Compound  Space group  System  Theory  Remark  Result  measured
orthorhombic Ti5NbC2N4  Amm2, #38  -  DFT (PBEsol)  -  bulk modulus K 232 GPa  -
BaGeN  R-3m  -  HSE12s  -  computed bandgap 0.0 eV  -
Sn3GeO8  P-4m2  -1% biaxial strain in the (110) plane  r2SCAN meta-GGA  -  strain perpendicular to the (110) plane 1.131 %  -
cubic VMn3 intermetallic  Pm-3m, #221  -  DFT-LDA  -  computed bandgap 0.0 eV  -
trigonal CaCo2O6 (calcium cobalt oxide)  P-31m, #162  +0.75% uniaxial strain parallel to [11-20]  r²SCAN+rVV10  -  net magnetic moment μ 0.4 μB per atom  -
wurtzite gallium phosphide  -  -  DFT (PBEsol)  -  average lattice thermal conductivity at 300 K 109.0 W/mK; phonon thermal conductivity κ_ph in the plane normal to c at 300 K 110.3 W/mK; lattice contribution to the c-axis thermal conductivity at 300 K 106.3 W/mK; Tr(κ_L)/3 at 300 K with zero isotopic mass variance 120.5 W/mK  GaP (F-43m): thermal conductivity 75 W/(m K) (300 K); GaP (cubic, F-43m): thermal conductivity 75.2 W/(m K) (298 K); GaP (zincblende, F-43m): thermal conductivity 110 W/(m K) (298 K)
cubic CuPbSb (copper lead antimonide)  P213, #198  -  MACE-MPA-0 (machine-learned potential)  -  G_VRH 6.97 GPa; Young's modulus E in the Hill approximation 20.01 GPa; C11 60.10 GPa; C12 47.91 GPa; C44 7.62 GPa; highest zone-center phonon frequency of the computed cell 167.0 cm-1  -
RbSnP  P3m1  -  LAK  -  volume 33 Å3/atom  -
TiNbPt6  P4/mmm  on the lattice of TiNbRu6  HSE06 hybrid DFT  -  density of states N(E) averaged over approximately E_F ± 0.2 eV 0.588 states/eV per atom  -
orthorhombic NiAg5 intermetallic  Cmmm, #65  -  r2SCAN meta-GGA  -  E_form 0.1 eV atom⁻¹  -
PtPdNi2Si2  P4mm  -  rev-vdW-DF2  -  computed bandgap 0.0 eV  -
gallium antimonide  -  (110) plane strained biaxially by -1.5%  HSE06 hybrid DFT  -  computed bandgap 0.9 eV  unstrained GaSb (F-43m): band gap 0.73 eV (298 K)
rhombohedral Ta2V3Mn intermetallic  R-3m, #166  lattice parameters set to Zr2V3Mn values  HSE06 hybrid DFT  without LO-TO splitting  highest-frequency Γ mode without LO–TO splitting 362 cm-1  -
Cr6AlSi  P4/mmm  -  PET-OMat-S (machine-learned potential)  -  E_form -0.1 eV atom⁻¹  -
rhombohedral SiCl3  R-3, #148  -  r²SCAN+D3(BJ)  -  volume 29 Å3/atom  -
K2SnTaO6  Fm-3m  -  HSE06 hybrid DFT  -  lowest ω_opt(Γ) (< 0 if imaginary) 168.0 cm-1  -
tetragonal lanthanum chromate(V)  I41/a, #88  -  DFT (PBEsol)  -  density of states N(E) averaged over approximately E_F ± 0.4 eV 0.395 states/eV per atom; spin polarization near E_F 95.99 %; G_VRH 43.26 GPa; Young's modulus E in the Hill approximation 117.3 GPa; highest zone-center phonon frequency of the computed cell 821.3 cm-1; largest local magnetic moment (spin contribution) 0.775 Bohr magnetons  -
Y3Au2In  P4/mmm  -1% biaxial strain in the (100) plane  DFT (PBEsol)  -  density of states N(E) averaged over approximately E_F ± 0.2 eV 0.671 states/eV per atom; total energy per atom referenced to zero strain 1.290 meV per atom; mean in-plane normal stress in the tension-positive convention -0.952 GPa  -
tetragonal SnGe3 (tin germanide)  P-4m2, #115  +2.25% [110]/[001] shear strain  DFT-LDA  -  computed bandgap 0.0 eV  -
Ti3Mo2Al  P4/mmm  -  TPSS  -  E_form -0.2 eV atom⁻¹  -
NiCu2  P-62m  -  EAM (force field)  -  volume 12 Å3/atom  -
monoclinic Nb4C3 (niobium carbide)  C2/m, #12  -  r2SCAN meta-GGA  -  total EPC strength λ 0.541; electron mean free path at 300 K 5.577 nm  -
hexagonal SrAg4Zn intermetallic  P-6m2, #187  -  rMS-RPBEl  -  volume 21 Å3/atom  -
monoclinic MgCd2Te3 (magnesium cadmium telluride)  Pm, #6  -  MACE-MPA-0 (machine-learned potential)  -  volume 36 Å3/atom  -
orthorhombic silver thioarsenate  Pmn21, #31  -  r²SCAN-L  -  volume 23 Å3/atom  volume 22.33 Å³/atom (diffraction)
NaCuGaBO4  I-4  -  r²SCAN+D4  -  electron band mass 0.40 m0  -
Cd4ZnSTe4  R3m  -  DFT-LDA  doubtful: the gap is so narrow that the bands may be inverted  electron band mass 0.05 m0  -
rhombohedral CaZnAsH  R-3m, #166  -  N12  -  E_form -0.5 eV atom⁻¹  -
Hf2CrIn  P4/mmm  -  DFT (PBEsol)  doubtful: differences from other cells or methods may come from unequal k-meshes, smearings or other settings  lowest ω_opt(Γ) (< 0 if imaginary) 84.91 cm-1  -
tetragonal Ti4MoAl3 intermetallic  P4/mmm, #123  -  DFT (PBEsol)  -  ρ 4.872 g/cm^3; average nearest-neighbor distance ⟨d_NN⟩ 2.723 angstrom; a 3.249 angstrom; length of lattice vector c 11.89 angstrom; mean Al-site bond distance (CN = 8) 2.749 angstrom  -
K2TeI6  Fm-3m  -  DFT (PBEsol)  without LO-TO splitting  highest-frequency Γ mode without LO–TO splitting 166 cm-1  -
monoclinic Cu2SbAsS8  C2, #5  lattice parameters set to Cu2SbPS8 values  r²SCAN+D3(BJ)  -  average nearest-neighbor distance ⟨d_NN⟩ 2.205 angstrom; mean As-site bond distance (CN = 4) 2.162 angstrom  -